| Crystal | Symmetry | System | Functional | V/N [Å³ per atom] | experiment |
|---|---|---|---|---|---|
| monoclinic BaCaZnGa₂SnO₈ | #7 | - | DFT (r2SCAN) | 14.6 | - |
| Nd2Rh2Al | C2/c | - | DFT (r2SCAN) | 21.5 | - |
| monoclinic bismuth nickel titanium oxide (Bi₁₆NiTi₁₅O₅₆) | #5 | - | DFT (r2SCAN) | 12.9 | - |
| triclinic Sr₁₆PdCr₇W₈O₄₈ | #2 | - | r²SCAN+U | 12.3 | - |
| rhombohedral francium lutetium oxide (FrLuO₂) | #166 | - | r²SCAN+rVV10 | 18.2 | - |
| monoclinic Th-Ir-Pt-Ga compound Th₂Ir₂Pt₄Ga | #12 | nonmagnetic calculation | DFT (r2SCAN) | 18.6 | - |
| trigonal magnesium beryllium nitride (MgBe₂N₂) | #164 | - | r²SCAN+rVV10 | 7.5 | volume = 7.70 Å³/atom (diffraction) |
| triclinic ordered Cu₃Mg₁.₂Cd₀.₈SbO₆ | #2 | - | r²SCAN+rVV10 | 12.4 | - |
| CuBe3AlO5 | R3m | - | DFT (r2SCAN) | 8.0 | - |
| Sr15PdTi16O48 | I4mm | - | hybrid DFT (HSE06) | 12.0 | - |
| hexagonal zirconium thallium carbide (Zr₃Tl₂C₂) | #194 | - | DFT-PBEsol | 17.9 | - |
| tetragonal rubidium calcium magnesium hydride (Rb₂CaMgH₆) | #123 | - | DFT (r2SCAN) | 16.0 | - |